DFT results

Crystal; Symmetry; Case; Theory; Remark; Result; experiment
rutile-type CoF₂; -; -4.5% biaxial strain in the (001) plane; PBE+U; -; total magnetic moment per atom 0.00 Bohr magnetons per atom; -
GeSi4C4Sn; P3m1; -; SCAN; -; calculated band-gap energy 0.00 eV; -
trigonal WSiC₂; P3m1, trigonal; -; MACE-MPA-0 (machine-learned potential); -; V/N 11.4 Å^3/atom; -
CsCl-type ScAl; -; -1% biaxial strain in the (001) plane; PW91; -; "DOS near E_F (about ±0.2 eV) 0.405 states/eV per atom; mean carrier speed at the Fermi energy 4.430 10⁵ m/s"; -
4H-Si; P6₃/mmc, hexagonal; -; GW (G₀W₀@PBE); -; calculated band-gap energy 1.04 eV; Si (phase not stated): band gap 1.12 eV (indirect, intrinsic)
B20 MnSi; P213; -1% biaxial strain in the (001) plane; revTPSS; -; total magnetic moment per atom 0.50 Bohr magnetons per atom; unstrained MnSi (cubic B20, P213): saturation moment per atom 0.2 μB (single crystal, SQUID magnetometry)
elpasolite K₂NaAlF₆; -; -0.75% biaxial strain in the (111) plane; DFT (PBE); without LO-TO splitting; top zone-centre optical mode 556 cm^-1; unstrained K2NaAlF6 (Fm-3m): highest zone-centre phonon 590 cm⁻¹ (infrared band)
trigonal MgGeNBi; P3m1, trigonal; -; DFT (PBE); -; "DOS near E_F (about ±0.2 eV) 0.234 states/eV per atom; mean carrier speed at the Fermi energy 4.838 10⁵ m/s; G_VRH 9.16 GPa; E_VRH 25.38 GPa; elastic tensor component C11 63.46 GPa; elastic tensor component C12 16.96 GPa"; -